First-principles data

Mn3TiO6 in R3 by r2SCAN+U → V/N 10 Å3/atom
Sr2FeTiO6 in P4/mmm by r²SCAN → crystallographic density Dx 5.38 g/cm³, E_compound − E_competing phases 10 meV/atom, cohesive energy per atom 5.86 eV per atom, DOS at the Fermi level 0.09 per eV per atom
hexagonal Y2ReOs3 in P6_3/mmc, no. 194 by PBE → K0 210 GPa
orthorhombic ThGeTe4 in Cmc2_1, no. 36 by r2SCAN+rVV10 → crystallographic density Dx 6.69 g/cm³, E_compound − E_competing phases 33 meV/atom, cohesive energy per atom 4.16 eV per atom
Rb2HgPdF6 in Fm-3m by HSE06 → V/N 18 Å3/atom
orthorhombic CuPdPtS3 in Imm2, no. 44 by r²SCAN → net magnetization 0.0 μB/atom
BiGaO3 in P4mm by HSE06 → calculated electronic band gap 3.0 eV
BaPd3Zn5 in Cmcm by r2SCAN+rVV10 → net magnetization 0.0 μB/atom
CaWO4 in I41/a by r²SCAN → shear modulus of elasticity 38 GPa, Young's modulus (Y) 100 GPa; vs lab value: shear modulus 37 GPa, Young's modulus 96 GPa
ThNCl in P4/nmm, (001) surface by r2SCAN+D4 → surface energy per unit area 0.4 J m-2
orthorhombic MnF2 in Aea2, no. 41 by r2SCAN+U → spin polarisation of the current along its most favourable direction 0.0 %, maximum altermagnetic splitting ΔE_max 0.00 eV, mean altermagnetic band splitting 0.000 eV, stabilization energy of the best altermagnetic state over the best non-altermagnetic state -2.8 meV per magnetic atom
LaAuBr6 in C2, no spin by r2SCAN+rVV10 → crystallographic density Dx 4.89 g/cm³, cohesive energy per atom 3.23 eV per atom
hexagonal ZrNi5 in P6/mmm, no. 191 by PBE → formation enthalpy -0.3 eV per atom; vs lab value: ZrNi5 (F-43m): formation enthalpy -209.9 kJ/mol (powder, calorimetry)
Ag3BO3-II by r²SCAN → crystallographic density Dx 6.25 g/cm³, cohesive energy per atom 4.32 eV per atom
orthorhombic Co2OCl2 in Fddd, no. 70 by r²SCAN → formation enthalpy -1.0 eV per atom
orthorhombic La2Se3 in Pnma, no. 62 by HSE06 → calculated minimum direct energy gap 1.15 eV, crystallographic density Dx 6.06 g/cm³, E_compound − E_competing phases -95 meV/atom; vs lab value: La2Se3 (I-43d): band gap 2.3 eV, density 6.32 g/cm³
scheelite-type KTcO4 by PBE → formation enthalpy -1.8 eV per atom; vs lab value: formation enthalpy -1022 kJ/mol (assessed cycle from measured solution and combustion enthalpies)
La3SbO3F3 in R-3m by HSE06 → calculated minimum direct energy gap 2.43 eV
tetragonal Ac2TeSeF2 in P4/nmm, no. 129 by HSE06 → calculated minimum direct energy gap 1.61 eV
Cs2NaMnF6 in C2/m by r2SCAN+U → calculated minimum direct energy gap 1.64 eV
orthorhombic WOs in Pmma, no. 51, spin polarisation off by PBE → V/N 15 Å3/atom
Cu2(AsO4)Cl in P21/m by r²SCAN → maximum local magnetic moment 0.68 μ_B
K2TlBi in Fm-3m by PBE → V/N 38 Å3/atom
RuPd2 in P-3m1 by PBE → V/N 15 Å3/atom